1. MnFe4 (Fmmm), (010) surface: r²SCAN work function 4.51 eV
2. Sc4HfN4 (R-3m), (0001) surface: LDA work function 4.61 eV
3. magnesium carbodiimide (R$\bar{3}$m): r2SCAN, averaged at 300 K, over all directions mean hole mass 1.58 mₑ
4. anti-K2NiF4-type Bi$_{2}$Ca$_{4}$O: r2SCAN+rVV10 electrons' distance to the next band at their edge 0.42 eV, holes' least distance to the next band, among the states near their edge 0.00 eV, hole mass in the lightest direction 0.32 mₑ, hole mass in the heaviest direction 0.60 mₑ, distance from the holes' edge to the other spin's 0.00 eV, holes' distance to the next band at their edge 0.00 eV
5. Co$_{3}$Ti$_{2}$Sc (P4/mmm): r2SCAN+rVV10 bulk modulus 145 GPa
6. RuO2 (P42/mnm), (100) surface: r²SCAN surface energy 1.73 J/m2
7. Ni$_{3}$CoSi$_{4}$ (P2$_{1}$/m), (011) facet, nonmagnetic calculation: r²SCAN surface energy 2.06 J/m2
8. NbS (P-6m2), (10-10) surface: r²SCAN adsorption energy of whole CH4 in r2SCAN -0.14 eV
9. K$_{2}$SHI (P2$_{1}$/m): r2SCAN+rVV10 net magnetic moment 0.00 μB/atom
10. GaK$_{3}$Se$_{3}$ (P2$_{1}$/c): r2SCAN+rVV10 density 3.32 g/cm³, energy above competing phases -18 meV/atom, cohesive energy 3.25 eV/atom
11. lithium calcium germanate (I$\bar{4}$2m): r²SCAN density 3.66 g/cm³, energy above competing phases -15 meV/atom, cohesive energy 5.01 eV/atom
12. pyrite-type GeN$_{2}$: r2SCAN+rVV10 bulk modulus 280 GPa; vs experiment: bulk modulus 284 GPa
13. CuCd2GaS4 (I-4): HSE calculated least direct gap 1.83 eV, calculated band gap with spin-orbit coupling 1.82 eV
14. AlYN$_{2}$ (Pmc2$_{1}$): derived from a search for surface states (r2SCAN) (remark: may differ on a face or cut of like energy) share of the crystal's semilocal gap that the face keeps 76 %
15. GaCd$_{2}$AgS$_{4}$ (I$\bar{4}$2m): r²SCAN formation energy -0.72 eV/atom
16. strontium monoaluminate (P6$_{3}$22): HSE calculated least direct gap 5.37 eV, calculated band gap with spin-orbit coupling 5.15 eV; vs experiment: SrAl2O4 (P21): band gap 6.5 eV, optical gap 6.5 eV (onset of fundamental absorption in VUV spectra)